optB86b-vdW gives the Cd(Mg) defect in MgIr2In in Fm-3m (1 in every 8 substituted) (remark: doubtful: it includes the strain energy of another functional's geometry) a substitutional energy of 1.3 eV.
PBEsol gives Sc5SiS5 in C2/m a formation enthalpy of -1.8 eV per atom.
MS-B86bl gives the La(Ca) defect in Ca2ScRh7P3 in I-4m2 (1 in every 4 substituted) (remark: doubtful: it includes the strain energy of another functional's geometry) a substitutional energy of -1.1 eV.
rVV10 gives the neutral Va(Se) defect (site 3 of 5) in HfSn3S3Se5 in P3m1 (36-atom supercell, referenced to the pure elements) an E_f of 0.9 eV.
PBEsol predicts that Ag substituting for Mg (site 2 of 2) in Mg4NiZn in Fmmm (1 in 16) has an a-axis lattice constant of 8.990 Å, a unit-cell parameter b of 8.947 Å, a unit cell dimension c of 10.76 Å, a ⟨d_NN⟩ (dopant site, 13-fold coordination) of 2.994 Å and a ΔV_atom/V_atom of -1.395 %.
r²SCAN gives ordered ScVGe0.5Si0.5 in P4mm an a-axis lattice constant of 3.737 Å and a unit cell dimension c of 7.214 Å.
r²SCAN predicts that the Mn3Ga2Al(1 0 0) surface in Cmmm (3.8 Å thick layer) has a surface formation energy of 1.3 J/m².
r²SCAN gives BaIn4Ge2 in P4_2/mnm an a-axis lattice constant of 9.098 Å, a unit cell dimension c of 4.577 Å, a density ρ of 6.503 g/cm³, a mean NN distance of 3.005 Å and a minimum nearest-neighbour distance of 2.902 Å.
PBEsol predicts that scheelite LuPO4 has a formation enthalpy of -3.0 eV per atom. As measured, LuPO4 (I41/amd) has a formation enthalpy of -1956 kJ/mol (powder, 298.15 K, oxide-melt solution calorimetry).
DSH gives Ba substituting for Cs in CsH in P-6m2 (1 in 18) (remark: doubtful: the k-mesh, or the interpolation on it, may be too coarse) a theoretical maximum gap around the Fermi energy of 3.889 eV, a total spin magnetic moment of the cell of 1 Bohr magnetons and a largest atomic spin magnetic moment of 0.018 Bohr magnetons. In the lab, CsH (Fm-3m) shows a band gap of 4.4 eV (at zero pressure).
r²SCAN gives the Sb(Zn) defect (site 3 of 3) in CdZn6S7 in C2 (1 in every 12 substituted) (remark: doubtful: the k-mesh, or the interpolation on it, may be too coarse) a ⟨d_NN⟩ (dopant site, 4-fold coordination) of 2.746 Å.
GFN1-xTB (tight binding) predicts that SnSi2N4 in P2_1/m (remark: doubtful: it relaxed to a cell whose proportions differ from the given one's by over 8%) has an average volume per atom of 12 Å3/atom.
r²SCAN gives MgZn2F6 in P-31m a hole effective mass (harmonic mean over directions) of 2.235 m0.
r²SCAN predicts that the (10-10) surface of Ca2Mg3Zn in P63/mmc (5.3 Å film) has a surface formation energy of 0.7 J/m².
SevenNet-l3i5 (machine-learned potential) predicts that the (11-20) surface of InCrO2 in R-3m (9.0 Å film) has a surface formation energy of 1.1 J/m².
SevenNet-0 (machine-learned potential) predicts that Ba7GaBi2O2 in I4/mmm has an average volume per atom of 37 Å3/atom.
PBEsol predicts that the Se(Cl) defect in BaH2O7Cl2 in C2/c (1 in every 4 substituted) has a theoretical maximum gap around the Fermi energy of 4.309 eV and a theoretical occupied-unoccupied gap of 0.531 eV.
HSE06 predicts that the CuSn2(0 0 1) surface in Pnma (17.6 Å thick layer) (remark: doubtful: it includes the strain energy of another functional's geometry) has a surface formation energy of 0.4 J/m².
MACE-MPA-0 (machine-learned potential) predicts that the neutral Va(Cu) defect (site 2 of 4) in Cu9Zn2Ge in P4/mmm (48-atom supercell, referenced to the pure elements) has an E_f of 0.9 eV.
PET-MAD-S 1.6 (machine-learned potential) predicts that fcc RuH has a formation enthalpy of 0.2 eV per atom.
PET-OMat-S (machine-learned potential) predicts that the Y3PdCu2(1 1 0) surface in P4/mmm (7.3 Å thick layer) has a surface formation energy of 0.9 J/m².
HSE06 predicts that the RuIr3(1 1 1) surface in Pm-3m (11.0 Å thick layer) has a theoretical VBM–CBM gap of 0.0 eV.
PBEsol gives the HfAs(0 0 1) surface in Cmcm (10.9 Å thick layer) a surface formation energy of 2.0 J/m².
LDA predicts that the H(O) defect (site 1 of 2) in MgMn2SnO6 in R3 (1 in every 24 substituted) has a theoretical maximum gap around the Fermi energy of 0.448 eV and a theoretical occupied-unoccupied gap of 0.448 eV.
LDA predicts that the MoNi2(0 0 1) surface in I4/mmm (5.4 Å thick layer) has an average DOS within approximately ±0.2 eV of the Fermi level of 1.018 states/eV per atom.
r²SCAN predicts that the (100) surface of ScB4 in P4/mbm (13.8 Å film) has a mean NN distance of 1.821 Å, a film thickness t from the outermost nuclear positions of 12.88 Å and a minimum nearest-neighbour distance of 1.575 Å.
LDA gives Hg substituting for Au in RbAuSe in Cmcm (1 in 8) (remark: doubtful) a theoretical maximum gap around the Fermi energy of 0.635 eV.
PBEsol gives Fe4PtNi3 in Pmma an average DOS within approximately ±0.4 eV of the Fermi level of 0.898 states/eV per atom, a near-E_F spin polarization of -26.28 % and a largest atomic spin magnetic moment of 2.646 Bohr magnetons.
r²SCAN gives CaGdLi2Pb2 in C2/m a net magnetization of 1.2 μB per atom.
r²SCAN predicts that the (101) surface of WGe2 in I4/mmm (12.3 Å film) has an average DOS within approximately ±0.2 eV of the Fermi level of 0.383 states/eV per atom.
HSE06 gives the H(O) defect (2-fold site) in monoclinic ZnMoO4 (1 in every 16 substituted) (remark: doubtful: two programs disagree under PBEsol) a largest atomic spin magnetic moment of 0.497 Bohr magnetons.
HSE06 gives the neutral Va(In) defect (next to 2 In and 8 La) in La5In3 in C2/c (32-atom supercell) an average DOS within approximately ±0.4 eV of the Fermi level of 0.824 states/eV per atom.